DFT results

Compound	Symmetry	Case	expt.	Functional	Remark	Average volume per atom [A^3/atom]
ordered Hf0.25Zr0.75	Pmmm	-	-	PET-OMat-S (machine-learned potential)	-	23
RuNbO4	Cmmm	(010) in-plane biaxial strain of -1%	-	DFT (PBEsol)	-	11
Mo2NiNaO8	P2/c	-	-	PBE+U	-	12
fcc copper	-	-	volume 11.81 Å³/atom (diffraction)	DFT (PBEsol)	-	11
GaYN2	P3m1	-	-	DFT (PBE)	-	15
ordered Hg0.5Zn0.5S	P6_3mc	-	-	DFT (PBE)	-	23
Ga3AlP2As2	Pmm2	-	-	GFN1-xTB (tight binding)	-	23
CrZrTiN3	P3m1	-	-	MACE-MPA-0 (machine-learned potential)	-	10
PtWTe4	Cm	under an applied pressure of 3 GPa	-	r2SCAN+D3(BJ)	-	25
Zn2Mg2S2SeTe	P1	(001) in-plane biaxial strain of -2%	-	PET-OMat-S (machine-learned potential)	-	24
WSiC2	P3m1	P3m1 chemical order, 12% hetero-pairs	-	PET-OMat-S (machine-learned potential)	-	12
SnAg3	Pm-3m	-	SnAg3 (Pmmn): volume 18.49 Å³/atom (diffraction)	optB88-vdW	-	20
ZnSnSb2 (zinc tin antimonide)	I-42d	under an applied pressure of 1 GPa	-	r2SCAN meta-GGA	-	31
ordered NiSi0.25Ge0.75	Pmn2_1	uniaxial [001] strain of +3%	-	PET-OMat-S (machine-learned potential)	-	13
Ca2Fe7P4	Pmn21	-	-	DFT (PBE)	-	14
LaAgF4	P-6m2	-	-	PBE+D3(BJ)	-	13
AlGaIn2N4	P3m1	(11-20) in-plane biaxial strain of +1.5%	-	SCAN	-	13
TiSi (titanium monosilicide)	Cmmm	(001) in-plane biaxial strain of +4.5%	-	DFT-LDA	-	15
TiCd2GeO6	R3	(0001) in-plane biaxial strain of -2%	-	DFT (PBE)	-	12
Si2CGe	R3m	-	-	DFT (PBE)	-	16
ordered Si0.75Sn0.25	Fm-3m	-	-	PET-MAD-S 1.6 (machine-learned potential)	-	18
MoTa2Si6	Immm	-	-	PET-OMat-S (machine-learned potential)	-	14
TaZrYLu	Pmm2	(001) in-plane biaxial strain of -1.5%	-	r2SCAN meta-GGA	-	24
SnSiO4	P21	at 5 GPa	-	DFT (PBE)	doubtful: it relaxed to a cell whose proportions differ from the given one's by over 8%	13